beta-germanium(IV) nitride (P63/m), +1.2% [1-100] uniaxial strain | revPBE | computed E_g^dir: 2.213 eV
ScGe2SbSe5 (P3m1) | PBEsol | computed E_g^dir: 0.628 eV
InSc2YN4 (P2/m), +2.4% isotropic strain within the (001) plane | HSE06 | computed E_g^dir: 1.814 eV
GaLi3K2O4 (P21/c), -1.6% isotropic strain within the (001) plane | HSE06@PBE | computed E_g^dir: 5.222 eV
Mo4Se3Te5 (Pm), -1% isotropic strain within the (001) plane | HSE06@PBE | computed E_g^dir: 1.343 eV
wurtzite gallium(III) phosphide (P63mc), +0.75% isotropic strain within the (0001) plane | TASK | computed E_g^dir: 2.087 eV [expt.: GaP (wurtzite, P63mc): band gap = 2.13 eV (nanostructure, 4 K)]
Ge3Si3N8 (Pm) | HSE06@PBE | computed E_g^dir: 4.891 eV
GaScO3 (R-3), using the InGaO3 cell parameters | PBE | computed E_g^dir: 3.908 eV
PbMgS2 (I4/mcm) | HSE06 | computed E_g^dir: 0.455 eV
TiZrSrBaO6 (Pmm2), +1.5% [001] uniaxial strain | HSE06 | computed E_g^dir: 4.032 eV
Zr2SrBaO6 (I-42m) | WC | computed E_g^dir: 3.478 eV
lithium bismuthate (R-3c) | PBEsol | computed E_g^dir: 0.792 eV [expt.: LiBiO3 (Pccn): optical gap = 1.7 eV (diffuse reflectance)]
Hf2ZrSiO8 (Amm2) | HSE06@PBE | computed E_g^dir: 5.513 eV
Cs3Rb2Br2I3 (I4/mmm), +0.8% uniaxial strain along [001] | PBE | computed E_g^dir: 3.799 eV
GaInSb2 (P3m1), at 3 gigapascals | r2SCAN+D3(BJ) (remark: doubtful: the gap is so narrow that the bands may be crossed or inverted) | computed E_g^dir: 0.052 eV [expt.: Ga0.5In0.5Sb (alloy, F-43m) at ambient pressure: band gap = 0.34 eV]
zinc metatitanate (Pna21), +1.5% isotropic strain within the (001) plane | LDA+U | computed E_g^dir: 3.256 eV [expt.: unstrained ZnTiO3 (R-3): band gap = 3.1 eV]